Task: estimate the r²SCAN+U result for Ni7SnTa16O48 (space group C2/m).
Answer: maximum magnetic moment on an individual atom 1.72 μ_B and magnetization 0.17 T

Q: What does r2SCAN give for ziesite (Cu2V2O7)?
A: The maximum magnetic moment on an individual atom is 0.66 μ_B, the magnetization is 0.00 T and the energy advantage of parallel spin alignment over the best alternative arrangement is -17 meV per magnetic atom.
Experimentally, Cu2V2O7 (Fdd2) has an ordered moment of 0.93 μB (for Cu, neutron diffraction).

Task: estimate the r2SCAN result for Mn4Fe2Ga3 (space group P-3m1).
Answer: maximum magnetic moment on an individual atom 3.49 μ_B, magnetization 1.80 T, absolute DOS spin polarization at E_F 35 % and energy advantage of parallel spin alignment over the best alternative arrangement 20 meV per magnetic atom

Q: What does r2SCAN give for Ba6AgP2 (space group P-31m) (remark: the magnetic order is undecided)?
A: The maximum magnetic moment on an individual atom is 0.06 μ_B, the magnetization is 0.02 T and the absolute DOS spin polarization at E_F is 59 %.

Q: What does r2SCAN give for La2CuO4 (space group Cmce)?
A: The maximum magnetic moment on an individual atom is 0.50 μ_B, the magnetization is 0.00 T and the energy advantage of parallel spin alignment over the best alternative arrangement is -96 meV per magnetic atom.
Measurements on it find an ordered moment of 0.6 μB (for Cu, neutron diffraction).

Q: What does r²SCANh give for Zn11ZrMo12O48 (space group C2)?
A: The maximum magnetic moment on an individual atom is 0.42 μ_B and the magnetization is 0.03 T.

Q: What does HSEsol give for Eu2Si (space group Pnma) (remark: the magnetic order is undecided)?
A: The maximum magnetic moment on an individual atom is 6.96 μ_B and the magnetization is 0.00 T.

Q: What does r²SCAN+U give for GdCuW2O8 (space group P-1) (remark: the magnetic order is undecided)?
A: The maximum magnetic moment on an individual atom is 6.87 μ_B, the magnetization is 0.54 T and the energy advantage of parallel spin alignment over the best alternative arrangement is 0.0 meV per magnetic atom.

Task: estimate the r2SCAN result for Ca3Ir2O9 (space group R-3c).
Answer: maximum magnetic moment on an individual atom 0.91 μ_B, magnetization 0.00 T and energy advantage of parallel spin alignment over the best alternative arrangement -110 meV per magnetic atom

Q: What does r²SCAN+rVV10 give for Cs3(O2)2 (space group P-1) (remark: the magnetic order is undecided)?
A: The maximum magnetic moment on an individual atom is 0.31 μ_B, the magnetization is 0.07 T and the absolute DOS spin polarization at E_F is 100 %.

Q: What does r²SCAN+U give for La3FeO6 (space group Cmc21)?
A: The maximum magnetic moment on an individual atom is 3.74 μ_B, the magnetization is 0.37 T and the energy advantage of parallel spin alignment over the best alternative arrangement is 1 meV per magnetic atom.

Q: What does r²SCAN+U give for Ga2V4O9 (space group C2/c)?
A: The maximum magnetic moment on an individual atom is 1.51 μ_B, the magnetization is 0.00 T and the energy advantage of parallel spin alignment over the best alternative arrangement is -12 meV per magnetic atom.

Task: estimate the r2SCAN result for U2Al (space group P6/mmm) (remark: the magnetic order is undecided).
Answer: maximum magnetic moment on an individual atom 0.64 μ_B, magnetization 0.00 T, absolute DOS spin polarization at E_F 0.00 % and energy advantage of parallel spin alignment over the best alternative arrangement -1 meV per magnetic atom

Q: What does HSE06 give for ZnNiGe2O6 (space group R3)?
A: The maximum magnetic moment on an individual atom is 1.72 μ_B, the magnetization is 0.00 T and the energy advantage of parallel spin alignment over the best alternative arrangement is -2 meV per magnetic atom.

Task: estimate the r²SCAN+rVV10 result for NpRhGa5 (space group P4/mmm).
Answer: maximum magnetic moment on an individual atom 3.46 μ_B, magnetization 0.00 T, absolute DOS spin polarization at E_F 0.00 % and energy advantage of parallel spin alignment over the best alternative arrangement -271 meV per magnetic atom
Experimentally, NpRhGa5 (P4/mmm) has an ordered moment of 0.6 μB (single crystal, for Np, along [110], just below the first-order transition TN2, neutron diffraction).

Q: What does r²SCAN+U give for Gd2MoO6 (space group I41/acd)?
A: The maximum magnetic moment on an individual atom is 6.85 μ_B, the magnetization is 0.00 T and the energy advantage of parallel spin alignment over the best alternative arrangement is -4 meV per magnetic atom.

Q: What does r²SCAN+U give for Rb7Na4Ce4CuF24 (space group P1) (remark: the magnetic order is undecided)?
A: The maximum magnetic moment on an individual atom is 0.93 μ_B, the magnetization is 0.06 T and the energy advantage of parallel spin alignment over the best alternative arrangement is 0.0 meV per magnetic atom.

Q: What does r2SCAN give for YNiO3 (space group Pnma)?
A: The maximum magnetic moment on an individual atom is 0.94 μ_B, the magnetization is 0.22 T, the absolute DOS spin polarization at E_F is 100 % and the energy advantage of parallel spin alignment over the best alternative arrangement is 43 meV per magnetic atom.
Experiment gives YNiO3 (monoclinic distorted perovskite, insulating state, P21/c) an ordered moment of 0.7 μB (powder, for Ni).

Q: What does r2SCAN give for La6FeSn2 (space group P-62m)?
A: The maximum magnetic moment on an individual atom is 2.87 μ_B, the magnetization is 0.00 T, the absolute DOS spin polarization at E_F is 0.00 % and the energy advantage of parallel spin alignment over the best alternative arrangement is -248 meV per magnetic atom.

Q: What does r²SCAN+rVV10 give for vanthoffite-type Na6Fe(SO4)4 (remark: the magnetic order is undecided)?
A: The maximum magnetic moment on an individual atom is 3.43 μ_B, the magnetization is 0.14 T and the energy advantage of parallel spin alignment over the best alternative arrangement is 0.0 meV per magnetic atom.

Q: What does r²SCAN+rVV10 give for KCr3S5 (space group C2/m)?
A: The maximum magnetic moment on an individual atom is 2.74 μ_B, the magnetization is 0.00 T and the energy advantage of parallel spin alignment over the best alternative arrangement is -20 meV per magnetic atom.

Q: What does r²SCAN+U+rVV10 give for CaMn5I12 (space group C2/m) (remark: the magnetic order is undecided)?
A: The maximum magnetic moment on an individual atom is 4.64 μ_B, the magnetization is 0.09 T and the energy advantage of parallel spin alignment over the best alternative arrangement is -1 meV per magnetic atom.

Task: estimate the r2SCAN result for Li2CuO2 (space group Immm).
Answer: maximum magnetic moment on an individual atom 0.64 μ_B, magnetization 0.00 T and energy advantage of parallel spin alignment over the best alternative arrangement -4 meV per magnetic atom
In experiments on it, the ordered moment is 0.963 μB (orthorhombic Immm, single crystal, for Cu, 2 K, single-crystal neutron diffraction) and the saturation moment per atom is 0.198 μB (single crystal, in a saturating field, 1.45 K, pulsed-field magnetization to 60 T).

Q: What does r2SCAN give for SmMnSi (space group P4/nmm) (remark: 4f moments left out)?
A: The maximum magnetic moment on an individual atom is 3.69 μ_B, the magnetization is 0.00 T, the absolute DOS spin polarization at E_F is 0.00 % and the energy advantage of parallel spin alignment over the best alternative arrangement is -180 meV per magnetic atom.